Calculated properties

Task: estimate the DFT (r2SCAN) result for Au1 Ru2 Y3 in P4/mmm.
Answer: net magnetization 0.0 μB/atom

Q: What does DFT (r2SCAN) give for In1 S2 Ti1 in R-3m?
A: The bulk modulus is 47 GPa.

Q: What does DFT (r2SCAN) give for In3 Ni2 Sr3 in Cmcm (spin polarization neglected)?
A: The theoretical VBM–CBM gap is 0.0 eV.

Task: estimate the DFT (r2SCAN) result for Cr1 Na1 Te2 in P-3m1.
Answer: theoretical VBM–CBM gap 0.6 eV

Task: estimate the DFT (r2SCAN) result for a (11-20)-oriented Ac1 Ge3 Ti1 surface in P63/mmc.
Answer: work function Φ 4.0 eV

Task: estimate the DFT (r2SCAN) result for sodium trithiophosphate in Cmc21.
Answer: mass density 2.17 g/cc, energy relative to competing phases -11 meV atom⁻¹ and E_coh 3.70 eV per atom

Q: What does DFT (r2SCAN) give for Ti5Ge4 in Pnma?
A: The theoretical VBM–CBM gap is 0.0 eV.

Q: What does r2SCAN+rVV10 give for In3GaP4 in I-42m?
A: The mass density is 4.65 g/cc, the energy relative to competing phases is 10 meV atom⁻¹ and the E_coh is 3.53 eV per atom.

Q: What does DFT (r2SCAN) give for a neutral zirconium-site vacancy in magnesium zirconate in R-3?
A: The ΔM_tot per vacancy is 0.00 Bohr magnetons.

Experimentally, Cd1 Se4 Zn3 (alloy, F-43m) has a band gap of 2.46 eV (film, 15 K, photoluminescence).
Task: estimate the hybrid DFT (HSE06) result for Cd1 Se4 Zn3 in P-43m.
Answer: theoretical min. direct gap 2.04 eV, mass density 5.28 g/cc and energy relative to competing phases 13 meV atom⁻¹

Task: estimate the DFT (r2SCAN) result for a (112)-oriented Nb1 Ni1 P1 surface in Pnma (spin polarization neglected).
Answer: work function Φ 4.5 eV

Task: estimate the DFT (r2SCAN) result for Hf23IrN12 in Pmm2 (no spin).
Answer: mass density 13.55 g/cc, E_coh 7.14 eV per atom and Fermi-level density of states 0.378 per eV per atom